First-principles data

In experiments on SnTiCo2 (Fm-3m), the ordered moment is 1.03 μB (for Co, Moment per Co).
Q: What does optB86b-vdW give for Heusler SnTiCo2?
A: The spin moment at the Co site is 1.04 Bohr magnetons and the spin moment at the Ti site is 0.02 Bohr magnetons.

Task: estimate the BEEF-vdW result for CoFe2O4 (Imma).
Answer: spin moment at the Co site 2.45 Bohr magnetons and spin moment at the Fe site 3.60 Bohr magnetons

Q: What does optB88-vdW give for LuCo3B2 (P6/mmm)?
A: The spin moment at the Co site is 0.00 Bohr magnetons.

When CoBr2 (P-3m1) is measured, the ordered moment is 2.8 μB (hexagonal, for Co, neutron diffraction).
Q: What does r2SCAN meta-GGA give for cobalt bromide (P-3m1)?
A: The spin moment at the Co site is 2.59 Bohr magnetons.

As measured, CoTiO3 (R-3) has an ordered moment of 3.08 μB (ilmenite, for Co, 1.5 K, neutron powder diffraction).
Task: estimate the B3LYP result for ilmenite cobalt(II) titanate.
Answer: spin moment at the Co site 2.58 Bohr magnetons

Q: What does revPBE+D3 give for FeSi-type cobalt monosilicide?
A: The spin moment at the Co site is 0.00 Bohr magnetons.

In experiments on Co2Sr2O5 (Ima2), the ordered moment is 3.12 μB (for Co, give or take 0.13, the larger of two, on the octahedral site, at 10 K, by neutron diffraction, on a powder).
Task: estimate the GGA-PBEsol result for Co2Sr2O5 (Ima2).
Answer: spin moment at the Co site 1.92 Bohr magnetons and spin moment at the O site 0.15 Bohr magnetons

As measured, WCoBa2O6 (Fm-3m) has an ordered moment of 2 μB (for Co, at 2 K, by neutron diffraction, on a powder).
Q: What does r2SCAN meta-GGA give for double perovskite WCoBa2O6?
A: The spin moment at the Co site is 2.61 Bohr magnetons.

Experiment gives MnCo2Si (Fm-3m) an ordered moment of 0.75 μB (Heusler, for Co) and an ordered moment of 3.6 μB (L21, for Mn).
Q: What does RPBE give for full-Heusler MnCo2Si?
A: The spin moment at the Co site is 1.06 Bohr magnetons and the spin moment at the Mn site is 2.95 Bohr magnetons.

Task: estimate the r²SCAN+D4 result for cubic Laves phase Co2Ta.
Answer: spin moment at the Co site 1.51 Bohr magnetons

Q: What does LAK give for Heusler TiCo2Si?
A: The spin moment at the Co site is 1.35 Bohr magnetons and the spin moment at the Ti site is 0.32 Bohr magnetons.

Q: What does r²SCAN0 give for GaTiCo2 (Fm-3m)?
A: The spin moment at the Co site is 1.75 Bohr magnetons.

Task: estimate the LAK result for CdI2-type cobalt iodide.
Answer: spin moment at the Co site 2.56 Bohr magnetons

Task: estimate the BLYP result for CoP (Pnma).
Answer: spin moment at the Co site 0.00 Bohr magnetons

In experiments on Sn2Co3S2 (R-3m), the ordered moment is 0.32 μB (rhombohedral shandite-type, kagome Co layers, single crystal, for Co, 2 K, bulk magnetization).
Task: estimate the GGA-PBEsol result for shandite Sn2Co3S2.
Answer: spin moment at the Co site 0.34 Bohr magnetons

As measured, Co2FeSi (Fm-3m) has an ordered moment of 1.2 μB (L2_1 full Heusler, for Co, 300 K, XMCD at L2) and an ordered moment of 2.6 μB (L2_1 full Heusler, for Fe, 300 K, XMCD at L2).
Q: What does revTPSS give for Co2FeSi (Fm-3m)?
A: The spin moment at the Co site is 1.40 Bohr magnetons and the spin moment at the Fe site is 2.83 Bohr magnetons.

Q: What does LAK give for tricobalt tetrasulfide (Fd-3m)?
A: The spin moment at the Co site is 2.34 Bohr magnetons.

Q: What does GGA-PBE give for Co3Nb (P63mc)?
A: The spin moment at the Co site is 1.44 Bohr magnetons.

Task: estimate the HSE06 hybrid DFT result for dicobalt silicide (Pnma).
Answer: spin moment at the Co site 1.62 Bohr magnetons

Q: What does B3LYP give for CoLuC2 (Amm2)?
A: The spin moment at the Co site is 0.00 Bohr magnetons.

Experiment gives Co2MnGe (Fm-3m) an ordered moment of 0.75 μB (for Co, spin moment, neutron scattering) and an ordered moment of 3.61 μB (for Mn, spin moment, neutron scattering).
Task: estimate the optB86b-vdW result for Co2MnGe (Fm-3m).
Answer: spin moment at the Co site 1.02 Bohr magnetons and spin moment at the Mn site 2.96 Bohr magnetons

Q: What does optB86b-vdW give for cubic cobalt diselenide (Pa-3)?
A: The spin moment at the Co site is 0.10 Bohr magnetons.

Measurements on Pt3Co (Pm-3m) find an ordered moment of 1.64 μB (for Co, polarized neutron diffraction) and an ordered moment of 0.26 μB (for Pt, polarized neutron diffraction).
Q: What does MS2 give for L12 Pt3Co?
A: The spin moment at the Co site is 2.22 Bohr magnetons and the spin moment at the Pt site is 0.19 Bohr magnetons.

As measured, CoSb2O6 (P42/mnm) has an ordered moment of 3.3 μB (powder, for Co, neutron diffraction).
Task: estimate the revPBE+D3 result for trirutile cobalt antimonate (remark: D3 may have made this false).
Answer: spin moment at the Co site 2.49 Bohr magnetons